L21 SmCu2In: calculated and measured properties

Volume
- calculated, r2SCAN meta-GGA: 18.54 Å³/atom
- experiment: 19.07 Å³/atom (diffraction)